We ran WC on Hg2MgSeTe2 [P3m1, #156] and found that its atomic volume is 32.2 Å3/atom.
We ran SevenNet-0 (machine-learned potential) on In6AlSb7 [R3m, #160] (under uniaxial strain of -0.75% in the [1-100] direction) and found that its atomic volume is 35.5 Å3/atom.
We ran r2SCAN meta-GGA on Cd3WN4 [I-42m, #121] and found that its atomic volume is 15.2 Å3/atom.
When SrAu2GeS4 [I222, #23] is calculated with r2SCAN meta-GGA, the atomic volume is 24.4 Å3/atom.
We ran DFT (PBEsol) on TaRu3 [I4/mmm, #139] and found that its atomic volume is 14.4 Å3/atom.
We ran r2SCAN meta-GGA on B8AsP3Sb4 [C2, #5] and found that its atomic volume is 14.8 Å3/atom.
When Hg2MgSTe2 [I-4m2, #119] is calculated with DFT (PBEsol), the atomic volume is 31.0 Å3/atom.
We ran DFT (PBEsol) on Rb2SnClBr5 [I4mm, #107] and found that its atomic volume is 32.7 Å3/atom.
We ran GFN1-xTB (tight binding) on Bi3SbSeTe5 [Pm, #6] ((001) in-plane biaxial strain of +1%) and found that its atomic volume is 29.5 Å3/atom.
We ran r2SCAN meta-GGA on Sn5STe4 [R-3m, #166] ((10-10) in-plane biaxial strain of +2%) and found that its atomic volume is 31.3 Å3/atom.
When CrRu2Ir6 [C2/m, #12] is calculated with HSE06 hybrid DFT, the atomic volume is 13.5 Å3/atom.
When CH6F6N3Bi [R-3m, #166] is calculated with r2SCAN+D3(BJ), the atomic volume is 10.2 Å3/atom.
We ran r2SCAN+D3(BJ) on Sn4S5Se2Te [P3m1] (-1.5% uniaxial strain along [11-20]) and found that its atomic volume is 24.7 Å3/atom.
We ran MACE-MPA-0+D3(BJ) (machine-learned potential) on C10H12N4O5S [P1, #1] and found that its atomic volume is 10.2 Å3/atom. Experiment gives it a volume of 9.57 Å³/atom (293 K, diffraction).
When Ti5Ni6Al [Immm, #71] is calculated with r2SCAN+rVV10, the atomic volume is 13.0 Å3/atom.
When Pd2NiSn4 [R-3m] (+1.5% uniaxial strain along [1-100]) is calculated with DFT (PBEsol), the atomic volume is 20.0 Å3/atom.
We ran r2SCAN meta-GGA on La8P4Se2S [C2/m, #12] and found that its atomic volume is 29.3 Å3/atom.
We ran r2SCAN meta-GGA on MgCu2SiSe4 [I-42m, #121] and found that its atomic volume is 21.9 Å3/atom. Experiment gives MgCu2SiSe4 (Pmn21) a volume of 21.98 Å³/atom (293 K, diffraction).
We ran HSE06 hybrid DFT on YLa3O6 [R-3, #148] and found that its atomic volume is 17.6 Å3/atom.
When RbAgSiCl6 [P312, #149] is calculated with WC, the atomic volume is 28.9 Å3/atom.
When Ag2GeS3 [Cmc2_1, #36] (under uniaxial strain of -2.4% in the [010] direction) is calculated with r2SCAN meta-GGA, the atomic volume is 22.2 Å3/atom. As measured, unstrained Ag2GeS3 (Cmc21) has a volume of 22.06 Å³/atom (diffraction).
We ran PET-OMAD-S (machine-learned potential) on TiPd2 [I4/mmm, #139] (pressurized to 15 GPa) and found that its atomic volume is 13.9 Å3/atom.
When Mo2IrPt5 [Amm2] (-1% biaxial strain in the (001) plane) is calculated with DFT (PBEsol), the atomic volume is 14.7 Å3/atom.
We ran MACE-MPA-0 (machine-learned potential) on Cu2CdSnSTe3 [Cm, #8] and found that its atomic volume is 28.6 Å3/atom.